Calculated properties

Formula  Symmetry  Case  expt.  Theory  Result
Sr6AsN  C2/m  -  -  DFT (PBEsol)  E<sub>f</sub> -0.5 eV atom⁻¹
orthorhombic Nb<sub>2</sub>Pt<sub>3</sub>  Immm  -  -  r2SCAN meta-GGA  lattice constant a 2.798 angstrom; unit-cell edge length b 4.015 angstrom; unit cell dimension c 14.29 angstrom; crystallographic density D<sub>x</sub> 15.95 g/cc; nearest-neighbor distance averaged over all atoms 2.775 angstrom
monoclinic LiAg<sub>2</sub>Ga<sub>3</sub>O<sub>6</sub>  C2/m  -  -  r2SCAN meta-GGA  average volume per atom 12 A^3/atom
CsRbCdSnCl6  R3  -  -  DD-r2SCANH  computed minimum direct band gap 4.668 eV
chalcopyrite AgAlS2  I-42d  -  band gap 3.13 eV (single crystal, room-temperature gap)  HSE06 hybrid DFT  computed energy band gap 3.2 eV
orthorhombic BaCaLa<sub>2</sub>O<sub>5</sub>  Immm  -  -  r2SCAN+D3(BJ)-ATM  computed minimum direct band gap 2.818 eV
LiK2AgO2  I4/mmm  -  -  HSE06 hybrid DFT  average volume per atom 20 A^3/atom
tetragonal ZrNi<sub>6</sub>Al  P4/mmm  at 8 GPa  -  HSE06 hybrid DFT  minimum optical phonon frequency ω<sub>min</sub> at the Γ point (imaginary modes negative) 150.1 cm^-1
trigonal Na<sub>3</sub>H<sub>2</sub>F  P-3m1  -  -  mBEEF  computed energy band gap 4.4 eV
monoclinic GaGe<sub>3</sub>C<sub>3</sub>N  Pm  -  -  HSE06 hybrid DFT  computed minimum direct band gap 3.547 eV
monoclinic Cd<sub>3</sub>Zn<sub>2</sub>Se<sub>4</sub>Te  Cm  -  -  HSE06 hybrid DFT  computed energy band gap 1.5 eV
cubic CdZn<sub>3</sub>O<sub>4</sub>  P-43m  -  CdZn3O4 (alloy, P63mc): band gap 2.46 eV (film, near-band-edge luminescence)  HSE06 hybrid DFT  computed minimum direct band gap 1.906 eV